{"compound": "ZrTaN2", "space_group": "P4/mmm", "method": "MACE-MPA-0 (machine-learned potential)", "volume [Å³ per atom]": 11.6}
{"compound": "hcp La", "system": "uniaxial strain ∥ [11-20]: +1.2%", "method": "PET-MAD-S 1.6 (machine-learned potential)", "remark": "doubtful: it relaxed to a cell whose proportions differ from the given one's by over 8%", "volume [Å³ per atom]": 36.9, "measured": "unstrained La (Fm-3m): volume 37.03 Å³/atom (diffraction)"}